First-principles data

- MoRu2W [P4/mmm, tetragonal]: rMS-RPBEl computed E_gap 0.00 eV
- Cs2I5Sc [P4/mmm, tetragonal], uniaxial strain ∥ [001]: -0.75%: PBEsol total energy per atom referenced to zero strain 0.305 meV/atom, uniaxial stress σ (positive in tension) -0.257 GPa
- C7H6N4Te [P-1]: rVV10 (remark: doubtful: the cell isn't fully relaxed) formation energy from the elements 0.10 eV atom⁻¹
- Hf2Nb3Te4 [Cm]: r2SCAN lattice constant a 14.77 Å, cell length b 3.799 Å, unit cell dimension c 10.46 Å, calculated density 9.151 g/cm³, average nearest-neighbor distance 2.852 Å, conventional unit-cell parameter β 134.9 degrees
- AlCuHg2Te4 [Pmn21, orthorhombic], uniaxial strain ∥ [100]: -1%: r2SCAN volume 31.1 Å^3/atom
- Co5P2Y2 [P4/mmm, tetragonal], under biaxial strain of +1.5% in the (001) plane: MGGAC (remark: doubtful: the run may have ended in a false, metastable or unconverged electronic or spin state) DOS near E_F (about ±0.2 eV) 0.704 states/eV per atom, spin polarization near E_F -34.72 %, largest on-site spin moment 1.553 μB
- RbHg2InTe4 [I222]: LDA (remark: doubtful) hole eff. mass (directional harmonic avg.) 0.774 m_e
- Co2InY2 [P4/mbm, tetragonal]: PBEsol (remark: doubtful) DOS near E_F (about ±0.2 eV) 0.859 states/eV per atom, spin polarization near E_F -20.66 %, largest on-site spin moment 0.457 μB
- Pd3Pb [Pm-3m]: r2SCAN reflectivity at 589 nm 69.33 %, index of refraction n for 589 nm light 3.169, optical constant k at λ = 589 nm 4.893, optical constant k at λ = 193 nm 1.773
- MnFeCo3Pt3 [P4mm]: MACE-MPA-0 (machine-learned potential) c44 118.2 GPa, Poisson's ratio (Hill) 0.311, longitudinal sound velocity v_l (polycrystalline) 4.881 km/s, polycrystalline transverse sound velocity 2.556 km/s, Debye temperature derived from elastic moduli 358.3 K
- CoGeMnV [P4mm, tetragonal]: PBEsol formation energy from the elements -0.25 eV atom⁻¹
- Mg3Cu3P4 [P-43m]: PET-OMat-S (machine-learned potential) volume 18.0 Å^3/atom
- Cd2Pb2S3Te [P4mm, tetragonal]: HLE17 effective mass of electrons 0.49 m_e
- CoRhV2 [P4/mmm, tetragonal], fixed V2RhPt cell: SCAN+rVV10 DOS near E_F (about ±0.2 eV) 1.229 states/eV per atom, mean magnitude of the group velocity on the Fermi surface 3.275 10⁵ m/s
- BMg2Pt4 [Cmmm, orthorhombic]: HSE06 (remark: doubtful: it includes the strain energy of another functional's geometry) formation energy from the elements -0.74 eV atom⁻¹
- orthorhombic perovskite O3ScV, +1% strain along [010], no Poisson relaxation: r2SCAN+D3(BJ)-ATM total magnetic moment per atom 0.40 Bohr magnetons per atom
- PbTe5Zn4 [R-3m, rhombohedral], at 3 GPa: r2SCAN volume 24.3 Å^3/atom
- Ni2SSe2 [R-3m], at 6 GPa: rev-vdW-DF2 volume 15.0 Å^3/atom
- YCo3Ni2 [P6/mmm], spins 120° order: SOGGA total magnetic moment per atom 0.00 Bohr magnetons per atom
- AlB2-type B2Cr, uniaxial strain ∥ [0001]: +1%: rVV10 DOS near E_F (about ±0.4 eV) 0.716 states/eV per atom, largest on-site spin moment 1.387 μB, total energy per atom referenced to zero strain 0.786 meV/atom, uniaxial stress σ (positive in tension) 3.183 GPa; vs expt.: unstrained B2Cr (hexagonal C32 (AlB2-type), P6/mmm): ordered moment = 0.5 μB (single crystal, for Cr, neutron scattering)
- FeGe2O6Zn [R3, rhombohedral]: r2SCAN total magnetic moment per atom 0.40 Bohr magnetons per atom
- Mo3Nb5 [P4/mmm, tetragonal], at 15 GPa: PBEsol volume 15.6 Å^3/atom
- CoO6Pb2Te [R-3, rhombohedral]: LDA largest on-site spin moment 2.482 μB; vs expt.: CoO6Pb2Te (P21/c): ordered moment = 2.43 μB (for Co, at 5 K, by neutron diffraction, on a powder)
- Cs2HgK2Sb2 [R-3m, rhombohedral]: PET-MAD-S 1.6 (machine-learned potential) (remark: without LO-TO splitting) highest optical phonon frequency at Γ 194 cm⁻¹